{"formula": "CsGeVCl6", "sg": "P312", "xc": "r2SCAN+U+rVV10 shifted to the HSE06 gap", "calculated excess of the optical onset over the energy gap [eV]": 0.00, "direct absorption onset at α = 10 μm⁻¹ [eV]": 2.01, "direct-transition absorption coefficient α(589 nm) [per μm]": 21, "ideal solar cell efficiency for a 0.5 μm thick absorber with direct absorption only [%]": 17.8}
{"formula": "tetragonal La₈SiSb₅", "sg": "I4̄", "xc": "r2SCAN+rVV10", "lanthanum 5d occupation number per atom": 2.2, "centre of gravity of the occupied La 5d states with respect to the Fermi energy [eV]": -2.05, "lanthanum 4f occupation number per atom": 0.1, "centre of gravity of the occupied La 4f states with respect to the Fermi energy [eV]": -1.67, "silicon 3p occupation number per atom": 3.0, "centre of gravity of the occupied Si 3p states with respect to the Fermi energy [eV]": -1.58}
{"formula": "Tl3BiF6", "sg": "C2/m", "xc": "HSE06", "calculated minimum direct energy gap [eV]": 4.50, "calculated E_g^SOC [eV]": 3.58, "calculated direct gap E_g,dir with spin-orbit coupling included [eV]": 4.05}
{"formula": "cubic Fr₂AgInF₆", "sg": "Fm3̄m", "xc": "r²SCAN", "elastic constant C11 [GPa]": 62.7, "elastic constant C12 [GPa]": 39.2, "elastic constant C44 [GPa]": 15.3}
{"formula": "Ta2NiGa3", "sg": "P63/mmc", "xc": "r²SCAN", "Re ε_r at 633 nm wavelength": 8.7, "optical dielectric constant (imaginary part, 633 nm)": 18}
{"formula": "orthorhombic SbOF₃", "sg": "Immm", "xc": "r2SCAN+rVV10 shifted to the HSE06 gap", "static index of refraction (electronic only)": 1.63, "electronic contribution to the dielectric constant": 2.67, "index of refraction n for 589 nm light": 1.65, "long-wavelength birefringence": 0.106, "birefringence (λ = 589 nm)": 0.111, "reciprocal dispersive power": 43}
{"formula": "rhombohedral Tl₄La₃YS₈", "sg": "R3̄m", "xc": "r2SCAN+rVV10", "hole effective mass in the ab plane [m0]": 0.61, "effective mass of holes in the c direction [m0]": 0.27}
{"formula": "monoclinic TlTiF₄", "sg": "C2/c", "xc": "r2SCAN+U shifted to the HSE06 gap", "589 nm refractive index for polarization 49° off the c-axis": 1.74, "real part of the refractive index for E ∥ b at 589 nm": 1.74, "n (λ = 589 nm, E at 30° to a)": 1.76}
{"formula": "BaCu3Rh4O12", "sg": "Im-3", "xc": "r2SCAN+U", "electric field gradient asymmetry η at the rhodium nucleus": 0.00, "electric field gradient V_zz at O [×10²¹ V/m²]": 8.93, "electric field gradient asymmetry η at the oxygen nucleus": 0.85, "O NQCC (absolute value) [MHz]": 5.53, "highest ν_NQR(O) [MHz]": 1.50}
{"formula": "AgFeCr4Se8", "sg": "F-43m", "xc": "r²SCAN", "selenium 4p occupation number per atom": 4.7, "occupied Se 4p band center relative to the valence band maximum [eV]": -3.14}
{"formula": "KTbP2O7·2H2O", "sg": "P21/c", "xc": "r²SCAN", "hole effective mass m_h* normal to the (001) plane [m0]": 17, "hole mass along the b-axis [m0]": 21}
{"formula": "tetragonal Hf₅Fe₄Ru", "sg": "P4/mmm", "xc": "r²SCAN", "d ln μ/d ln V of the magnetic moment μ": 4.17, "bulk modulus B [GPa]": 165}
{"formula": "triclinic iron(II) pyroborate", "sg": "P1̄", "xc": "HSE06", "calculated minimum direct energy gap [eV]": 3.62, "experiment": "band gap 3.6 eV (absorption edge from diffuse reflectance)"}
{"formula": "monoclinic PaZrBr₅", "sg": "P2₁/m", "xc": "r2SCAN+rVV10", "calculated E_g^SOC [eV]": 0.00}
{"formula": "Pt3In2", "sg": "P63/mmc", "xc": "r²SCAN", "heat of formation [eV per atom]": -0.58}
{"formula": "rhombohedral CsUSe₂", "sg": "R3̄m", "xc": "r2SCAN+rVV10", "spin polarization of the current [%]": 100}